Computed values

Within HSEsol, Fe7Ni (space group Im-3m) (remark: without LO-TO splitting) is found to have a highest zone-center phonon frequency of 301 cm⁻¹.
LuNbSe4 (space group C2/c) was studied in r2SCAN, where its lattice constant a equals 8.071 Å, its lattice constant b equals 14.01 Å, its lattice constant c equals 6.410 Å, its density equals 6.678 g/cm³, its mean distance to the nearest neighbour equals 2.570 Å and its β of the conventional cell equals 126.8 °.
As measured, Ga3P2Sb (alloy, F-43m) has a band gap of 1.65 eV (film). Within mBJ, Ga3P2Sb (space group I-4m2) is found to have a theoretical smallest direct gap of 1.266 eV.
When NbNO (P21/c) is measured, a = 4.97, b = 5.033, c = 5.193 Å (298 K, X-ray diffraction, on the paper's own axes). Within r2SCAN, baddeleyite-type NbNO (space group P21/c) (+1% biaxial strain in the (010) plane) is found to have a lattice constant a of 5.032 Å, a lattice constant b of 5.007 Å, a lattice constant c of 5.248 Å, a density of 6.265 g/cm³, a mean distance to the nearest neighbour of 2.005 Å and a shortest distance from N to its first shell of neighbours of 2.045 Å.
Ta3RuCN3 (space group Pm) was studied in r2SCAN, where its formation energy equals -0.75 eV per atom.
rubidium hydrogen selenide (space group P2_1/m) was studied in HSE06, where its theoretical smallest direct gap equals 3.636 eV.
Within PET-MAD-S 1.6 (machine-learned potential), In5AlN4As2 (space group P3m1) (remark: without LO-TO splitting) is found to have a highest zone-center phonon frequency of 709 cm⁻¹.
Within PBEsol, Y2ScCu3 (space group P4/mmm) is found to have a resistivity times mean free path, ρλ (in the basal plane) of 10.45 10⁻¹⁶ Ω m², a resistivity times mean free path, ρλ (along c) of 13.73 10⁻¹⁶ Ω m², a Poisson's ratio (Hill average) of 0.296, a longitudinal speed of sound in a polycrystal of 4.736 km/s, a transverse speed of sound in a polycrystal of 2.547 km/s and an elastic Debye temperature of 318.2 K.
Within r2SCAN, AgInGeSe4 (space group I-4) is found to have a lowest optical phonon at the zone centre (negative if imaginary) of 45.80 cm⁻¹.
Within PBEsol, CGe2Pb2Si3 (space group C2) is found to have a density of states within about 0.4 eV of the Fermi level of 0.129 states/eV per atom, a highest zone-centre vibration of the computed cell of 777.7 cm⁻¹ and an energy of mixing from CGe2Si5 and CGe2Pb5 in the I-42m structure of 77.46 meV/atom.
Ti5Cr (space group Cmmm) was studied in PET-OMat-S (machine-learned potential), where its shear modulus (Hill average) equals 36.01 GPa, its Young's modulus (Hill average) equals 97.35 GPa, its Poisson's ratio (Hill average) equals 0.352, its longitudinal speed of sound in a polycrystal equals 5.628 km/s, its transverse speed of sound in a polycrystal equals 2.691 km/s and its elastic Debye temperature equals 356.0 K.
ScZr2Al (space group P4/mmm) was studied in MS2 (remark: doubtful), where its mean Fermi velocity equals 2.381 10⁵ m/s.